Simulation summary

Compound & Symmetry & System & Functional & Remark & Result & lab value \\
\hline
Bi2Ag2O2SSe & P4mm & - & r2SCAN+D3(BJ) & - & lattice constant a 3.948 angstrom; length of lattice vector c 9.292 angstrom & - \\
Au8PdAgSr2 & P-6m2 & - & HSE06 & doubtful: it includes the strain energy of another functional's geometry & formation energy -0.46 eV/atom & - \\
Ta6C3N & R3 & substitutional Ge impurity at the C site (Ge_{C}) (site 3 of 3), 1 in 12 & rev-vdW-DF2 & - & electronic DOS in a window of about ±0.4 eV centered on the Fermi energy 0.383 states/eV per atom & - \\
ScZr4In & Cmmm & (010) surface, 21.2 Å film & HSE06 & - & electronic DOS in a window of about ±0.2 eV centered on the Fermi energy 1.056 states/eV per atom & - \\
Ag2TeI6 & R-3 & - & PBEsol+D3 & - & directional harmonic mean hole mass ⟨1/mh*⟩⁻¹ 0.922 m_e; G_Hill 11.07 GPa; Hill-averaged Young's modulus 29.00 GPa; elastic tensor component C11 45.93 GPa; elastic tensor component C12 18.05 GPa; elastic tensor component C13 17.69 GPa & - \\
ScAlO3 perovskite & Pnma & - & r²SCAN & - & volume per atom 9.3 Å3/atom & volume = 9.30 Å³/atom (293 K, diffraction) \\
Sn2Au3Ca2 & C2/m & neutral Sn vacancy (V_{Sn}) (11-fold site), 42-atom cell & PBEsol & - & electronic DOS in a window of about ±0.4 eV centered on the Fermi energy 0.362 states/eV per atom & - \\
BiSrNa & - & thin (10-10)-oriented layer, about 7 Å thick (on the ordered crystal's own axes), with Ca for the outermost Sr & EV93 & - & electron affinity χ 2.88 eV & - \\
AgLi2NaI4 & I-42m & - & PBEsol & without LO-TO splitting & maximum zone-center phonon frequency (no LO-TO splitting) 291 cm^-1 & - \\
Ni5PdFe2Mn2 & Pmmm & - & PBEsol & - & formation energy 0.01 eV/atom & - \\
AlTiN2 (11-20) surface & R-3m & 5.8 Å film & PBEsol & - & electronic DOS in a window of about ±0.2 eV centered on the Fermi energy 0.491 states/eV per atom & - \\
VTi2C (11-20) surface & P6_3/mmc & 7.3 Å film & vdW-DF3-opt2 & - & electronic DOS in a window of about ±0.2 eV centered on the Fermi energy 0.834 states/eV per atom & - \\
Ta3W3Mo & R3m & - & PBEsol & - & electronic DOS in a window of about ±0.4 eV centered on the Fermi energy 0.579 states/eV per atom & - \\
ordered Mg0.5Cd0.5S0.5Se0.5 (010) surface & Pmc2_1 & 14.4 Å film & HISS & - & electron affinity χ 3.89 eV & - \\
In3Pt2RhLa3 & P-62m & - & MACE-MPA-0 (machine-learned potential) & - & lowest ω_opt(Γ) (< 0 if imaginary) 67.25 cm^-1 & - \\
hexagonal NbB2 & - & substitutional Al impurity at the B site (Al_{B}), 12.5% Al & vdW-DF & - & electronic DOS in a window of about ±0.4 eV centered on the Fermi energy 0.372 states/eV per atom & - \\
YSi2 & P6/mmm & Sn substituting for Si, 1 in 16 & PBEsol & doubtful & ΔE_sub 0.97 eV & - \\
AlHg2LiSe4 & I-4 & neutral antisite Hg on the Li sublattice (Hg_{Li}), 40-atom cell, from the pure elements & r²SCAN & - & E_form 2.98 eV & - \\
WMg2TeO8 & P2 & - & RPA@r2SCAN & - & ΔH_mix relative to MgWO4 (P2/c) and MgTeO4 (P2/c) -1.986 meV per atom & - \\
Cu2SnCl6 & - & sheet & HSE06 & - & valence band maximum below the vacuum level 6.96 eV & - \\
Al2AgAu2Ca & P-3m1 & - & r2SCAN+SOC & doubtful: it includes the strain energy of another functional's geometry & formation energy -0.56 eV/atom & - \\
IrTi2Si2 & P4/mbm & substitutional Au impurity at the Ir site (Au_{Ir}), 1 in 8 & BLYP & doubtful: it includes the strain energy of another functional's geometry & ΔE_sub 1.83 eV & - \\
Bi2Sr3S4Te2 & R-3m & substitutional Cs impurity at the Sr site (Cs_{Sr}) (site 2 of 2), 1 in 9 & rVV10 & doubtful: it relaxed to a cell whose proportions differ from the given one's by over 8% & cell spin magnetic moment 0.556 μ_B; maximum local spin moment 0.166 μ_B & - \\
Ir4Ru5 (100) surface & I4/mmm & 4.0 Å film & HSE06 & - & calculated band gap 0.00 eV & - \\